Hf3Zr4Ge in Pmm2 (on the lattice of Hf3Zr4Sn) was studied in LDA, where its density of states within about 0.2 eV of the Fermi level equals 1.072 states/eV per atom.

Within MACE-MPA-0+D3(BJ) (machine-learned potential), TlGaSSe in P3m1 is found to have a shear modulus (Hill average) of 15.46 GPa, a Young's modulus (Hill average) of 39.46 GPa, an elastic constant C11 of 66.57 GPa, an elastic constant C12 of 22.91 GPa, an elastic constant C13 of 11.29 GPa and an elastic constant C33 of 47.69 GPa.

CrHfN2 in P4/mmm was studied in LDA, where its net magnetic moment equals 0.70 μB/atom.

ZnS in P63mc was studied in PBEsol, where its mean electron effective mass equals 0.17 m_e. Experiment gives ZnS (phase not stated) an electron mass of 0.28 m_e (300 K).

MnPS3 in C2/m was studied in r2SCAN, where its theoretical smallest direct gap equals 1.848 eV. Experiment gives it a band gap of 3.0 eV.

Within PBEsol, rock salt ScP is found to have a volume of 18.1 Å³/atom. In the lab, ScP (Fm-3m) shows a volume of 18.74 Å³/atom (diffraction).

Within PBE, Pb8S6SeTe in R-3m is found to have a lattice constant a of 4.314 Å, a lattice constant c of 84.59 Å, a density of 7.516 g/cm³, a mean distance to the nearest neighbour of 3.032 Å, a shortest distance from S to its first shell of neighbours of 3.006 Å and a longest distance from S to its first shell of neighbours of 3.020 Å.

cristobalite-type GeO2 in P41212 was studied in LDA (remark: without LO-TO splitting), where its highest zone-center phonon frequency equals 920 cm-1. When GeO2 (rutile, P42/mnm) is measured, the highest zone-centre phonon is 870 cm⁻¹ (single crystal, nonpolarized backscattering Raman).

ZnO was studied in SevenNet-0 (machine-learned potential) (remark: without LO-TO splitting), where its highest zone-center phonon frequency equals 515 cm-1. In the lab, it shows a highest zone-centre phonon of 552 cm⁻¹ (the silent B1 mode, at 10 K, by inelastic neutron scattering, on a single crystal).

B1 SiC was studied in PET-OMat-S (machine-learned potential), where its volume equals 8.4 Å³/atom. Experiment gives SiC (R3m) a volume of 10.33 Å³/atom (diffraction).

Within SevenNet-l3i5 (machine-learned potential), ordered Mg0.75Zn0.25F2 in Cmmm is found to have a bulk modulus of 90 GPa.

Na2SbNbO6 in R-3 was studied in PBE, where its hole mass (harmonic mean over directions) equals 2.596 m_e.

NiAs-type BaO in P63/mmc was studied in PBE (remark: doubtful), where its static dielectric constant equals 30.9. In the lab, BaO (Fm-3m) shows a static permittivity of 34 (298 K).

Within PBE+D3(BJ), ordered MoSe1.5Te0.5 in P3m1 (+1% biaxial strain in the (0001) plane) (remark: without LO-TO splitting) is found to have a highest zone-center phonon frequency of 339 cm-1.

YScAlN3 in P3m1 was studied in LDA, where its formation energy equals -2.08 eV/atom.

Ca3ZnF8 in Cmmm (-3.6% biaxial strain in the (100) plane, other dimensions held) was studied in PBE, where its mean electron effective mass equals 0.60 m_e.